Calculated properties

| compound | symmetry | system | lab value | functional | remark | result |
|---|---|---|---|---|---|---|
| GaAl$_2$N$_3$ | Immm | [010] axis strained uniaxially by -2.4% | GaAl2N3 (alloy, P63mc): band gap = 4.87 eV (film, optical transmittance and reflectance) | HSE | - | theoretical lowest direct band-gap energy E$_{dir}$ 4.168 eV |
| Ga$_3$AlSb$_4$ | Amm2 | [001] axis strained uniaxially by +2.4% | - | PET-OMAD-S (machine-learned potential) | without LO-TO splitting | highest optical phonon frequency at Γ 315 1/cm |
| HfSeTe | P3m1 | under 3 GPa | - | rVV10 | - | DOS near E$_F$ (about ±0.2 eV) 0.234 states/eV per atom; mean carrier speed at the Fermi energy 3.838 10⁵ m/s |
| TeSe$_2$ | C2 | [010] axis strained uniaxially by +0.8% | - | optB86b-vdW | doubtful: it relaxed to a cell whose proportions differ from the given one's by over 8% | lowest zone-centre optic mode frequency (negative when imaginary) 96.82 1/cm |
| LaTiAlGe$_2$ | I$\bar{4}$m2 | - | - | GGA-PBEsol | - | formation enthalpy -0.67 eV/atom |
| ZnCdSb$_2$P$_2$ | P1 | - | - | HSEsol | doubtful: it includes the strain energy of another functional's geometry | mixing enthalpy with respect to C2 CdSbP and C2 ZnSbP 8.200 meV/atom |
| SbF$_3$ | Ama2 | under 2 GPa | SbF3 (Ama2) at ambient pressure: volume = 16.76 Å³/atom (diffraction) | rVV10 | doubtful: it relaxed to a cell whose proportions differ from the given one's by over 8% | mean atomic volume 14.5 Å3/atom |
| W$_3$MoS$_4$O$_4$ | Pm | - | - | r2SCAN+D3(BJ) | - | mean atomic volume 14.6 Å3/atom |